DFT results

Crystal, Symmetry, Case, Theory, Remark, Result, experimental value
monoclinic Al5As7Ga3P, Pm, -, HSE06, -, calculated widest gap near the Fermi level 1.987 eV; calculated gap between filled and empty levels 1.987 eV, -
monoclinic CaCr2Se4, P2/m, "Br-on-Se substitution (Br_Se) (4-fold site), 1 of 16 replaced", HSE06, doubtful, calculated widest gap near the Fermi level 0.547 eV, -
orthorhombic InNOZn, Pmc2_1, -, HSE12s, -, calculated widest gap near the Fermi level 1.345 eV; calculated gap between filled and empty levels 1.345 eV, -
CsTiO6I, P312, "neutral O vacancy, 27-atom cell", vdW-DF-C09, -, calculated widest gap near the Fermi level 2.186 eV; calculated gap between filled and empty levels 2.186 eV, -
orthorhombic Cu2Rb2Te4Ti, C222, "Sb-on-Te substitution (Sb_Te), 1 of 16 replaced", HSE06, -, calculated widest gap near the Fermi level 0.684 eV; calculated gap between filled and empty levels 0.610 eV; net spin moment of the cell 1 μB; largest spin moment on one atom 0.248 μB, -
tetragonal AgBGeO4, I-4, -, RS-DDH, -, calculated widest gap near the Fermi level 4.543 eV; calculated gap between filled and empty levels 4.543 eV, -
tetragonal Ba2F2GeTe2, P-4m2, "neutral Te-on-Ge antisite defect (Te_Ge), 28-atom simulation cell", MGGAC, -, calculated widest gap near the Fermi level 0.953 eV; calculated gap between filled and empty levels 0.953 eV, -
trigonal BrCs3H2, P-3m1, "Ba-on-Cs substitution (Ba_Cs) (next to 6 H), 1 of 12 replaced", HSE06, "doubtful: the k-mesh, or the interpolation on it, may be too coarse", calculated widest gap near the Fermi level 3.166 eV, -
ordered HfS1.75Se0.25, -, nanosheet, HSE06, -, calculated widest gap near the Fermi level 1.724 eV; calculated gap between filled and empty levels 1.724 eV, -
beta-Y2Si2O7, C2/m, "Cr substituting for Si, 16.7% Cr", HSE06, -, calculated widest gap near the Fermi level 4.117 eV; calculated gap between filled and empty levels 4.117 eV; net spin moment of the cell 2 μB; largest spin moment on one atom 1.619 μB, -
cubic La2O7Sn2, Fd-3m, "Hf-on-Sn substitution (Hf_Sn), 1 of 8 replaced", HSE06, -, calculated widest gap near the Fermi level 4.575 eV; calculated gap between filled and empty levels 4.575 eV, "undoped La2O7Sn2 (pyrochlore, Fd-3m): band gap 4.5 eV"
rhombohedral GdS2Tl, R-3m, "P-on-S substitution (P_S), doped with 25% phosphorus", HSE06, -, calculated widest gap near the Fermi level 0.310 eV; calculated gap between filled and empty levels 0.000 eV, -
cubic FNa3Te, Pm-3m, "I-on-Te substitution (I_Te), 1 of 8 replaced", HSE06, -, calculated widest gap near the Fermi level 2.832 eV; calculated gap between filled and empty levels 0.000 eV, -
La3SbO3, P-1, -, HSE12s, -, calculated widest gap near the Fermi level 1.250 eV; calculated gap between filled and empty levels 1.250 eV, -
eulytine (Bi4O12Si3), -, "Nb-on-Bi substitution (Nb_Bi), 1 of 8 replaced", PBEsol, -, calculated widest gap near the Fermi level 2.815 eV; calculated gap between filled and empty levels 0.000 eV, "undoped Bi4O12Si3 (I-43d): optical gap 4.35 eV (single crystal, transmission cut-off wavelength)"
monoclinic MnS4Sc2, C2/m, "Cu-on-Mn substitution (Cu_Mn), 1 of 4 replaced", HSE06, -, calculated widest gap near the Fermi level 1.256 eV; calculated gap between filled and empty levels 0.807 eV; net spin moment of the cell 4 μB; largest spin moment on one atom 4.529 μB, -